Calculated properties

Within HSE06, a (1 0 0)-oriented Ni2GaGe2 surface in Pmmn (4.0 Å thick layer) is found to have a calculated energy gap of 0.00 eV.

a (0001)-oriented Pt7Ag2 surface in P-31m (20.7 Å thick layer) was studied in WC, where its calculated energy gap equals 0.00 eV.

Within HISS, the (110) surface of LaPt2SnP in P4/nmm (6.7 Å film) is found to have a calculated energy gap of 0.00 eV.

Ge2Si3C5 in Imm2 was studied in r2SCAN, where its calculated energy gap equals 0.00 eV.

Within BEEF-vdW, a (1 1 0)-oriented cubic Cs2NaAlF6 surface (12.1 Å thick layer) is found to have a calculated energy gap of 4.78 eV.

V2WFe in Fm-3m was studied in HSE06, where its calculated energy gap equals 0.00 eV.

Within HSE06, a (1 0 0)-oriented Au4Ag5In surface in C2/m (14.5 Å thick layer) is found to have a calculated energy gap of 0.00 eV.

a (1 1 0)-oriented Pb2HgO2Cl2 surface in C2/m (7.3 Å thick layer) was studied in HSE06, where its calculated energy gap equals 4.08 eV.

Within r2SCAN, the (10-10) surface of TlCoCl3 in P63/mmc (17.6 Å film) (remark: doubtful: the cells may be in different spin or electronic states, so their differences needn't come from the stated change) is found to have a calculated energy gap of 1.42 eV.

Within HSE06, Pd2AsSe in P2_1/c is found to have a calculated energy gap of 0.00 eV.

Within HSE06, MgCN2 in I-42d is found to have a calculated energy gap of 5.40 eV.

Rb2KNb3O9 in P3m1 was studied in LDA, where its calculated energy gap equals 2.01 eV.

NiTa2O6 in P42/mnm was studied in r2SCAN, where its calculated energy gap equals 2.41 eV.

Within HISS, a (100)-cut slab of Ta4WC5 (roughly 14 Å in thickness, a {211} face of the cubic parent, outermost tantalum substituted with vanadium) is found to have a calculated energy gap of 0.00 eV.

A (101)-cut slab of PtIn2 (t ≈ 11 Å, outermost In atoms replaced with Al) was studied in PBEsol, where its calculated energy gap equals 0.00 eV.

a (10-10)-oriented BaPt2CuGa4 surface in R-3m (4.9 Å thick layer) was studied in HSE06, where its calculated energy gap equals 0.00 eV.

Within HSE06, a (0 1 0)-oriented WMoIrAg surface in Pmm2 (11.2 Å thick layer) is found to have a calculated energy gap of 0.00 eV.

Within HSE06, a sheet of WTe2 in P-6m2 (2 layers) is found to have a calculated energy gap of 1.42 eV. Experimentally, WTe2 (1T' monolayer, Pmn21) has a band gap of 0.06 eV (monolayer, film, doped, ARPES).

Within WC, RbLiSnBr6 in P312 is found to have a calculated energy gap of 1.99 eV.

Within r2SCAN+D3(BJ)-ATM, Pd2PTe3 in P-3m1 is found to have a calculated energy gap of 0.00 eV.

Within optB86b-vdW, Sr2Ni2Pd4Sn in C2 is found to have a calculated energy gap of 0.00 eV.

Rb2GeCl3Br in Fmm2 was studied in evGW0@r2SCAN, where its calculated energy gap equals 2.63 eV.

Within r2SCAN+SOC, SrPdAuAsSb in P4/nmm is found to have a calculated energy gap of 0.00 eV.

Within AM05, a (10-10)-oriented Nb2Ru surface in P-3m1 (15.6 Å thick layer) is found to have a calculated energy gap of 0.00 eV.